triclinic CaMg5(CO3)(PO4)3(OH) (P-1)
functional: r2SCAN+rVV10
band gap pressure coefficient: 66.5 meV/GPa
theoretical band-gap deformation potential dE_g/d ln V: -6.25 eV
theoretical slope of the minimum direct gap vs. ln(V/V0): -6.03 eV
bulk modulus B: 94.0 GPa

tetragonal Ba5Y8Mn4O21 (I4/m)
functional: r2SCAN+U
band gap pressure coefficient: -29.2 meV/GPa
theoretical band-gap deformation potential dE_g/d ln V: 3.60 eV
theoretical slope of the minimum direct gap vs. ln(V/V0): 3.62 eV
volume scaling exponent of the magnetic moment: 0.05
bulk modulus B: 123 GPa

LaAgTeSe (P21/c)
functional: r2SCAN+rVV10
band gap pressure coefficient: -22.2 meV/GPa
theoretical band-gap deformation potential dE_g/d ln V: 1.26 eV
theoretical slope of the minimum direct gap vs. ln(V/V0): 1.26 eV
bulk modulus B: 56.6 GPa

YVO4 (I41/amd)
functional: DFT (r2SCAN)
band gap pressure coefficient: 7.1 meV/GPa
theoretical band-gap deformation potential dE_g/d ln V: -0.98 eV
theoretical slope of the minimum direct gap vs. ln(V/V0): -0.98 eV
bulk modulus B: 137 GPa
lab value: pressure slope of the gap = 18.7 meV/GPa (by optical absorption, on a single crystal), bulk modulus = 130 GPa (powder, high-pressure X-ray diffraction in nitrogen)

orthorhombic Sr2SnO4 (Pbam)
functional: DFT (r2SCAN)
band gap pressure coefficient: 43.8 meV/GPa
theoretical band-gap deformation potential dE_g/d ln V: -5.08 eV
theoretical slope of the minimum direct gap vs. ln(V/V0): -4.99 eV
bulk modulus B: 116 GPa
lab value: Sr2SnO4 (I4/mmm): bulk modulus = 122 GPa (powder, synchrotron XRD in a diamond anvil cell)

Ca2NF (I41/amd)
functional: DFT (r2SCAN)
band gap pressure coefficient: 43.8 meV/GPa
theoretical band-gap deformation potential dE_g/d ln V: -3.05 eV
bulk modulus B: 69.7 GPa

cubic Cs2AgRuCl6 (Fm-3m)
functional: r2SCAN+rVV10
band gap pressure coefficient: -20.9 meV/GPa
theoretical band-gap deformation potential dE_g/d ln V: 0.80 eV
theoretical slope of the minimum direct gap vs. ln(V/V0): 0.57 eV
volume scaling exponent of the magnetic moment: 0.24
bulk modulus B: 38.0 GPa

SrLa2Cr2O7 (I4/mmm)
functional: r2SCAN+U
band gap pressure coefficient: -32.3 meV/GPa
theoretical band-gap deformation potential dE_g/d ln V: 5.43 eV
theoretical slope of the minimum direct gap vs. ln(V/V0): 5.32 eV
volume scaling exponent of the magnetic moment: 0.25
bulk modulus B: 168 GPa